Simulation summary

Formula, Symmetry, System, Method, Remark, Result, measured
GaAl4P4As, Cm, "(010) surface, 5.8 Å film", PBEsol+D3, -, electron affinity 5.14 eV, -
CsLuTe2, P63/mmc, "(11-20) surface, 6.6 Å film", PBEsol, -, ionization energy 3.89 eV, -
SrNiF4, Cmc21, "(010) surface, 14.3 Å film", PBEsol+DMFT, not the ground state, calculated band gap 7.37 eV, -
(100) tetragonal Ca2 Pd2 Sr1 surface, "P4/mbm, No. 127", t_film = 11.8 Å, r²SCAN, -, work function 2.95 eV, -
palmierite-type Ba3Nb2O8, -, "Br on the O site (Br_{O}) (2-fold site), sublattice concentration 1/16", r²SCAN, doubtful, largest spin moment on one atom 0.410 μB, -
cubic indium digermanate (In2Ge2O7), "Fd-3m, No. 227", "Te on the O site (Te_{O}) (2-fold site), sublattice concentration 1/28", HSE06, doubtful: it includes the strain energy of another functional's geometry, substitution energy 7.75 eV, -
(100) orthorhombic Mo3 Nb1 W2 surface, "Cmmm, No. 65", t_film = 9.0 Å, HSE12s+SOC, -, calculated band gap 0.00 eV, -
(010) monoclinic Ag1 Al1 Sr2 surface, "P21/m, No. 11", t_film = 9.3 Å, r²SCAN, -, work function 2.82 eV, -
(010) orthorhombic La1 O2 surface, "Amm2, No. 38", t_film = 3.7 Å, MACE-MPA-0 (machine-learned potential), -, surface energy 0.69 J/m2, -
(110) cubic Co1 Hf1 In1 Ir1 surface, "F-43m, No. 216", t_film = 9.0 Å, HSE06, doubtful: it includes the strain energy of another functional's geometry, surface energy 1.95 J/m2, -
(001) tetragonal Ir1 Pt8 surface, "I4/mmm, No. 139", t_film = 3.9 Å, optPBE-vdW, -, work function 5.92 eV, -
orthorhombic Fe2 Ga1 Mn1, "Immm, No. 71", -, HISS, -, net moment 2.27 μB/atom, -
orthorhombic Co6 Fe1 Ni1 Pd2, "Amm2, No. 38", -, MACE-MPA-0 (machine-learned potential), -, volume 12.2 Å³/atom, -
hexagonal In1 Pd3, "P63/mmc, No. 194", "neutral antisite In on the Pd sublattice (In_{Pd}), 24-atom host supercell, Pd-rich regime", rVV10, doubtful: it includes the strain energy of another functional's geometry, defect formation energy 1.09 eV, -
tetragonal Au1 Ta2, "P4/nmm, No. 129", -, r²SCAN, -, lattice constant a 3.361 Å; lattice constant c 9.389 Å; density 17.50 g/cm³; mean distance to the nearest neighbour 2.828 Å; mean distance from Ta to its 14 nearest neighbours 3.040 Å, -
(110) orthorhombic Hg3 Se4 Sn1 surface, "Pmn21, No. 31", t_film = 11.4 Å, HSE06, -, surface energy 0.04 J/m2, -
Mg3Pt12Ge, P4/mmm, "Cd substituting for Mg (site 1 of 2), 1 in 6", r²SCAN, -, density of states within about 0.4 eV of the Fermi level 0.674 states/eV per atom, -
trigonal Ir1 Si1 Ti1, "P31m, No. 157", "Mn on the Ti site (Mn_{Ti}), sublattice concentration 1/9", r²SCAN, -, lattice constant a 6.279 Å; lattice constant c 3.791 Å; mean distance from the doped site to its 15 nearest neighbours 2.922 Å; change in volume per atom -0.245 %, -
orthorhombic Cd1 Pb1 Se3 Sn2 Te1, "Pmmm, No. 47", -, PET-OMat-S (machine-learned potential), -, highest zone-centre vibration of the computed cell 130.9 cm⁻¹; energy of mixing from PbCdSn2Se4 and PbCdSn2Te4 in the Pmmm structure 10.17 meV/atom, -
(001) tetragonal Ba1 In6 Pt4 surface, "I-42m, No. 121", t_film = 10.0 Å, optB88-vdW, -, work function 3.91 eV, -
monoclinic Mg1 Rh1 Zn1, "Pm, No. 6", -, optPBE-vdW, -, density of states within about 0.4 eV of the Fermi level 0.271 states/eV per atom, -
(100) tetragonal Fe4 Ge2 Lu1 surface, "P42/mnm, No. 136", t_film = 7.0 Å, r²SCAN, doubtful, work function 4.57 eV, -
trigonal Hf3 Ni1 Sb2 Zr3, "P31m, No. 157", -, PBEsol, -, density of states within about 0.4 eV of the Fermi level 0.722 states/eV per atom, -
cubic Al2 O1 Ti6, "Fm-3m, No. 225", "neutral Ti vacancy (V_{Ti}), 36-atom cell, chemical potentials of the pure elements", MACE-MPA-0 (machine-learned potential), -, defect formation energy 1.98 eV, -
r-boron nitride, "R3m, No. 160", "neutral interstitial H (H_{i}), supercell size: 64 atoms", LDA, -, net spin moment of the cell 0.926 μB; largest spin moment on one atom 0.028 μB, -
hexagonal Ba2 Cu1 Li1 P2, "P-6m2, No. 187", "Cd on the Li site (Cd_{Li}), sublattice concentration 1/4", r²SCAN, -, substitution energy 1.03 eV, -
tetragonal As2 Sr1 Zn2, "I4/mmm, No. 139", -, HSE06, -, lattice constant a 4.052 Å; lattice constant c 13.41 Å; density 5.554 g/cm³; mean distance to the nearest neighbour 2.729 Å; shortest distance between two atoms 2.569 Å, -
orthorhombic Mg1 Ru6 V5, "Immm, No. 71", -, PBEsol, -, energy of formation -0.25 eV/atom, -
(010) monoclinic Cd1 Pb1 Sn2 Te4 surface, "C2/m, No. 12", t_film = 11.1 Å, HSE06, -, ionization energy 4.62 eV, -
VTc, Pm-3m, -, r²SCAN, -, lattice constant a 3.007 Å; density 9.094 g/cm³; mean distance to the nearest neighbour 2.604 Å; shortest distance between two atoms 2.604 Å, a = 3.025 Å (diffraction)
rhombohedral As1 In1 Te1 Zn1, "R3m, No. 160", -, PBEsol, without LO-TO splitting, top optical phonon 226 cm-1, -
orthorhombic Br3 Cl3 K2 S1, "Fmm2, No. 42", -, PBEsol+D3(BJ), -, mean electron mass 0.31 m_e, -